orthorhombic Ge$_{2}$N$_{2}$O (Cmc2$_{1}$, no. 36)
functional: SevenNet-l3i5 (machine-learned potential)
V/N: 14 Å³/atom
measured: volume 13.68 Å³/atom (diffraction)

tetragonal YInAl$_{2}$N$_{4}$ (I-4, no. 82), ε$_{biax}$ = +1.5% in the (001) plane
functional: B3PW91
V/N: 13 Å³/atom

tetragonal SrFe$_{2}$P$_{2}$ (I4/mmm, no. 139)
functional: PET-OMAD-S (machine-learned potential)
V/N: 16 Å³/atom

orthorhombic ordered Si$_{0.5}$Sn$_{0.5}$ (Pmma, no. 51), ε$_{biax}$ = +3.6% in the (001) plane
functional: GFN1-xTB (tight binding)
V/N: 27 Å³/atom

delta-AuSn (P6$_{3}$/mmc, no. 194), +3% strain applied along the [1-100] axis
functional: DFT-HSE06
V/N: 23 Å³/atom
measured: unstrained AuSn (P63/mmc): volume 22.35 Å³/atom (diffraction)

monoclinic ordered Cd$_{0.75}$Hg$_{0.25}$O (P2/m, no. 10)
functional: r²SCAN+D3(BJ)
V/N: 13 Å³/atom

trigonal CdHgZn$_{2}$Te$_{4}$ (P3m1, no. 156)
functional: DFT (LDA)
V/N: 30 Å³/atom

orthorhombic NbIrCuPt (Pmmm, no. 47)
functional: DFT-HSE06
V/N: 15 Å³/atom

orthorhombic K$_{2}$NaLiZn$_{2}$Te$_{4}$ (C222, no. 21)
functional: DFT (LDA)
V/N: 28 Å³/atom

rhombohedral Au$_{4}$CaSb$_{2}$ (R-3m, no. 166)
functional: PET-OMAD-S (machine-learned potential)
V/N: 21 Å³/atom

orthorhombic MgY$_{2}$In (Immm, no. 71)
functional: DFT-PBEsol
V/N: 26 Å³/atom

HfZn3 (P63/mmc)
functional: DFT-r2SCAN
V/N: 16 Å³/atom

CaZrPd2 (P4/mmm)
functional: DFT-HSE06
V/N: 21 Å³/atom

hexagonal RbBrF$_{2}$ (P6$_{3}$/mmc, no. 194), ε$_{biax}$ = -1% in the (0001) plane
functional: DFT (LDA)
V/N: 24 Å³/atom

trigonal Cs$_{2}$Mg$_{2}$Si$_{2}$O$_{7}$ (P-31m, no. 162)
functional: DFT-r2SCAN
V/N: 13 Å³/atom

orthorhombic Ag$_{2}$ZnGa (Cmmm, no. 65)
functional: BEEF-vdW
V/N: 18 Å³/atom